Calculated properties

BaSrAlNbO6 [F-43m]
functional: r2SCAN meta-GGA
bulk modulus: 180 GPa

TiNbNi6(100) slab [Pmm2], NSP calculation
functional: r2SCAN meta-GGA
surface energy γ: 2.34 J/m2

Mg2HgZn2Se5 [I-4m2]
functional: HSE06 hybrid DFT
calculated energy band gap: 1.92 eV

ordered Ga0.75Al0.25N [Pmn2_1]
functional: DD-r2SCANH with spin-orbit coupling
lowest direct band-to-band transition energy minus band gap in DD-r2SCANH: 0.00 eV

Pt2In3 [P-3m1], (01-12) surface
functional: r2SCAN meta-GGA
surface energy γ: 0.93 J/m2

NaCa3Dy2Ru6Si6 [P4mm]
functional: r2SCAN meta-GGA
average volume per atom: 20.1 Å³ per atom

Sn2GeO6 [P2_1/c]
functional: r2SCAN meta-GGA
D_calc: 6.73 g/cc
formation energy ΔE_cp relative to the most competing phases: 32 meV/atom
energy of cohesion: 4.83 eV/atom

Ta4SbSe [Pmma]
functional: a learned potential, on slabs that it relaxed and DFT didn't
mean surface energy γ of the equilibrium morphology (slabs relaxed by ML force field, not by DFT): 0.67 J/m2
percentage area of the dominant form in the equilibrium habit, from slabs optimised with a machine-learned interatomic potential and not DFT: 72 %
equilibrium morphology flatness from MLFF-optimised slabs without DFT re-optimisation: 5.59
elongation of the equilibrium crystal shape from slabs relaxed with a machine-learned potential rather than DFT: 1.02
equilibrium morphology sphericity (slabs optimised by ML potential, not by DFT): 0.59

Ni6Ir15Cu2Au4(001) slab [C2/m], slab: large
functional: r2SCAN meta-GGA
adsorption energy E_ads of H at the r2SCAN level: 0.17 eV
adsorption energy E_ads of O at the r2SCAN level: 2.20 eV
r2SCAN-calculated ΔΔE_ads(H − O): -2.02 eV

CuGeO3 [P-1]
functional: r2SCAN+U+rVV10
maximum magnetic moment on an individual atom: 0.70 μ_B
magnetization: 0.00 T
energy change from FM to the most stable non-FM ordering: -4 meV per magnetic atom

PdAs3 [Im-3]
functional: DFT (PBEsol)
net spin moment: 0.00 μ_B/atom

Hf7Zr8WO32(111) slab [I-42m]
functional: r2SCAN meta-GGA
surface energy γ: 1.31 J/m2

MnAlTi5TaO16 [P2]
functional: r2SCAN+U
formation energy per atom: -3.09 eV/atom

Ca2FeO3I [P4/nmm]
functional: r2SCAN+rVV10
average volume per atom: 16.7 Å³ per atom

NaY11C6 [R-3m]
functional: r2SCAN meta-GGA
average volume per atom: 23.4 Å³ per atom

MgZn3TeS3 [P3m1], gap: HSE06, wavelength: 589, thickness: 500
functional: r2SCAN+rVV10
calculated Kane energy E_P of the lowest direct interband transition: 0.43 eV

cupric nitrate (Cu(NO3)2) [R-3], (02-21) slab
functional: r2SCAN+U+rVV10
valence band maximum below the vacuum level: 7.83 eV

Ba4RhPt3Si3Sb [R3]
functional: r2SCAN meta-GGA
average volume per atom: 26.0 Å³ per atom

titanium disilicide (TiSi2) [Cmmm]
functional: r2SCAN meta-GGA
net spin moment: 0.00 μ_B/atom

CsRb2VSe3S [Cmc2_1]
functional: r2SCAN+rVV10
bulk modulus: 19 GPa

TiMnAl(103) slab [Imma]
functional: r2SCAN meta-GGA
surface energy γ: 1.84 J/m2

TiTe5 [Cmcm]
functional: r2SCAN+D4
shear elastic modulus: 11 GPa
E-modulus: 28 GPa

LiY2CuSe4 [Pmn21]
functional: r2SCAN meta-GGA
formation energy per atom: -1.67 eV/atom

CsNdTe2 [R-3m]
functional: r2SCAN+rVV10
average volume per atom: 41.1 Å³ per atom
expt.: volume = 40.78 Å³/atom (diffraction)

Li2GaAlO4 [Imma]
functional: r2SCAN meta-GGA
formation energy per atom: -2.56 eV/atom

BeO [R3m]
functional: r2SCAN meta-GGA
net spin moment: 0.00 μ_B/atom

La8Ti7IrNb7WO48 [P1]
functional: r2SCANh
D_calc: 5.96 g/cc

post-perovskite Fe2O3 [Cmcm]
functional: HSE06 hybrid DFT
calculated energy band gap: 2.35 eV
expt.: Fe2O3 (α): band gap = 2.2 eV (n-type)

TiTaAuN [R-3m]
functional: r2SCAN meta-GGA
net spin moment: 0.00 μ_B/atom

Sc3Pb2N2 [P-3m1]
functional: r2SCAN meta-GGA
calculated energy band gap: 0.00 eV

magnesium pyrovanadate (Mg2V2O7) [C2/m]
functional: r2SCAN meta-GGA
shear elastic modulus: 45 GPa
E-modulus: 119 GPa

AgZn2BSe4(102) slab [I-42m]
functional: r2SCAN meta-GGA
valence band maximum below the vacuum level: 5.59 eV